First-principles data

formula & space group & case & experiment & method & theoretical band gap [eV] \\
\hline
In4AlSb3As2 & Imm2 & - & - & WC & 0.0 \\
Ca2NH & P-3m1 & - & - & DFT-PBEsol & 1.6 \\
hexagonal diplatinum silicide & - & - & - & DFT-HSE06 & 0.0 \\
cubic strontium difluoride & - & - & - & GW (G₀W₀@r2SCAN) & 10.4 \\
Ir2In2B & Immm & at 1.5 GPa & - & DFT-PBEsol & 0.0 \\
Sc3Rh2Ag & P4/mmm, tetragonal & - & - & DFT-PBEsol & 0.0 \\
SnSiGe2 & P-4m2 & -2.25% biaxial strain in the (001) plane, other dimensions held & - & PBE0 & 1.3 \\
InAl3P4 & Pmm2, orthorhombic & - & - & HISS & 2.4 \\
molybdenum monoarsenide (MoAs) & P-6m2, hexagonal & -3% strain along [0001], no Poisson relaxation & - & PBEsol+DMFT & 0.0 \\
Bi2Te2O7 & C2/m & -2% uniaxial strain along [100] & - & DFT-PBEsol & 2.4 \\
rock-salt strontium monoxide & - & +3.6% shear, axes [001] and [110] & unstrained SrO (Fm-3m): band gap 5.7 eV & DFT-HSE06 & 4.7 \\
Pb5SnS6 & P-3m1 & - & - & DD-r2SCANH & 0.7 \\
MgIrNi2C & P4/mmm, tetragonal & - & - & PBEsol+DMFT & 0.0 \\
CdHgS2 & P-4m2, tetragonal & - & - & M06-HF & 5.8 \\
Ni3Zn3Ga & R-3m, rhombohedral & - & - & WC & 0.0 \\
Ag2ZnGeTe4 & I-4, tetragonal & - & - & HISS+SOC & 1.1 \\